First-principles data

Compound & Symmetry & System & experimental value & Method & Remark & Result \\
\hline
Hg3S2Te & Imm2 & - & - & GGA-PBEsol & doubtful: two programs disagree under PBEsol & isotropic average of the lattice thermal conductivity tensor at room temperature 0.767 W/mK; orientation-averaged phonon thermal conductivity at room temperature for isotopically pure material 0.769 W/mK \\
KMg4Sb3 & P4/mmm & - & - & PET-MAD-S 1.6+D3(BJ) (machine-learned potential) & doubtful & isotropic average of the lattice thermal conductivity tensor at room temperature 2.445 W/mK; κL (⊥ c, 300 K) 3.275 W/mK; lattice thermal conductivity parallel to c (300 K) 0.787 W/mK; orientation-averaged phonon thermal conductivity at room temperature for isotopically pure material 2.536 W/mK \\
Ga4P3As & Amm2 & - & - & PET-MAD-S 1.6 (machine-learned potential) & - & isotropic average of the lattice thermal conductivity tensor at room temperature 40.35 W/mK; orientation-averaged phonon thermal conductivity at room temperature for isotopically pure material 41.71 W/mK \\
MgZnO2 & P3m1 & (2+2) SL & - & r²SCAN & - & isotropic average of the lattice thermal conductivity tensor at room temperature 34.15 W/mK; κL (⊥ c, 300 K) 40.94 W/mK; lattice thermal conductivity parallel to c (300 K) 20.57 W/mK; orientation-averaged phonon thermal conductivity at room temperature for isotopically pure material 36.73 W/mK \\
Li3TaSe4 & P-43m & - & - & GGA-PBEsol & doubtful: two programs disagree under PBEsol & isotropic average of the lattice thermal conductivity tensor at room temperature 1.319 W/mK; orientation-averaged phonon thermal conductivity at room temperature for isotopically pure material 1.334 W/mK \\
InAl3N4 & Amm2 & +3% biaxial strain in the (001) plane & - & PET-OMAD-S (machine-learned potential) & - & isotropic average of the lattice thermal conductivity tensor at room temperature 64.34 W/mK; orientation-averaged phonon thermal conductivity at room temperature for isotopically pure material 64.66 W/mK \\
sphalerite ZnSe & - & - & thermal conductivity = 0.19 W/(cm K), or 19 W/(m K) (300 K, lattice part) & r²SCAN & - & isotropic average of the lattice thermal conductivity tensor at room temperature 19.14 W/mK; orientation-averaged phonon thermal conductivity at room temperature for isotopically pure material 20.32 W/mK \\
zinc blende ZnS & F-43m & - & thermal conductivity = 27 W/(m K) (m-ZnS grade) & r²SCAN & doubtful & isotropic average of the lattice thermal conductivity tensor at room temperature 35.66 W/mK \\
scheelite SrWO4 & I41/a & - & thermal conductivity = 3 W/(m K) (single crystal, 298 K), thermal conductivity = 3.133 W/(m K) (in the basal plane, 303.15 K, laser flash diffusivity with DSC specific heat), thermal conductivity = 2.95 W/(m K) (along c, at 303 K, by the laser flash method, on a single crystal) & r²SCAN & - & isotropic average of the lattice thermal conductivity tensor at room temperature 3.078 W/mK; κL (⊥ c, 300 K) 3.186 W/mK; lattice thermal conductivity parallel to c (300 K) 2.863 W/mK; orientation-averaged phonon thermal conductivity at room temperature for isotopically pure material 3.091 W/mK \\
In3AlPAs3 & P3m1 & - & - & PET-MAD-S 1.6 (machine-learned potential) & - & isotropic average of the lattice thermal conductivity tensor at room temperature 18.45 W/mK; κL (⊥ c, 300 K) 20.61 W/mK; lattice thermal conductivity parallel to c (300 K) 14.13 W/mK; orientation-averaged phonon thermal conductivity at room temperature for isotopically pure material 18.48 W/mK \\
Mg5CdO6 & P-3m1 & - & - & PET-OMAD-S (machine-learned potential) & - & isotropic average of the lattice thermal conductivity tensor at room temperature 11.73 W/mK; κL (⊥ c, 300 K) 14.29 W/mK; lattice thermal conductivity parallel to c (300 K) 6.590 W/mK; orientation-averaged phonon thermal conductivity at room temperature for isotopically pure material 12.34 W/mK \\
ScGaN2 & R-3m & -2% uniaxial strain parallel to [0001] & - & PET-OMat-S+D3(BJ) (machine-learned potential) & - & isotropic average of the lattice thermal conductivity tensor at room temperature 13.15 W/mK; κL (⊥ c, 300 K) 13.74 W/mK; lattice thermal conductivity parallel to c (300 K) 11.97 W/mK; orientation-averaged phonon thermal conductivity at room temperature for isotopically pure material 13.24 W/mK \\